HgCs$_2$Cl$_4$ (P2$_1$/c) / r²SCAN / V/N 36.4 Å³/atom [experiment: volume 34.84 Å³/atom (diffraction)]
Rb$_3$Sb$_2$Br$_9$ (P-3m1) / r2SCAN+rVV10 / V/N 35.5 Å³/atom [experiment: volume 37.89 Å³/atom (diffraction)]